Calculated properties

Task: estimate the PBE result for CrWMoO9 (space group P2/m).
Answer: atomic volume 14.5 A^3/atom

Q: What does revPBE give for alpha-quartz silica (space group P3_221)?
A: The atomic volume is 13.8 A^3/atom.
Experimentally, it has a volume of 12.62 Å³/atom (diffraction).

Task: estimate the PBEsol result for Ba2HfZrO6 (space group P4/mmm) (at 6 GPa).
Answer: atomic volume 14.0 A^3/atom

Task: estimate the MACE-MPA-0 (machine-learned potential) result for thallium bismuth sulfide (space group R-3m) (at 1 GPa).
Answer: atomic volume 27.4 A^3/atom
In experiments on TlBiS2 (R-3m) at ambient pressure, the volume is 26.59 Å³/atom (295 K, diffraction).

Task: estimate the SevenNet-0 (machine-learned potential) result for In8P3As2Sb3 (space group Pm) (+1.5% biaxial strain in the (100) plane).
Answer: atomic volume 31.3 A^3/atom

Task: estimate the PBE result for zinc metasilicate (space group R3c).
Answer: atomic volume 8.7 A^3/atom
In the lab, ZnSiO3 (C2/c) shows a volume of 11.05 Å³/atom (diffraction).

Task: estimate the LDA result for MgGeCSe (space group R3m).
Answer: atomic volume 19.3 A^3/atom

Task: estimate the PET-OMat-S (machine-learned potential) result for Cd3Ag2Cu7 (space group P-4m2).
Answer: atomic volume 15.1 A^3/atom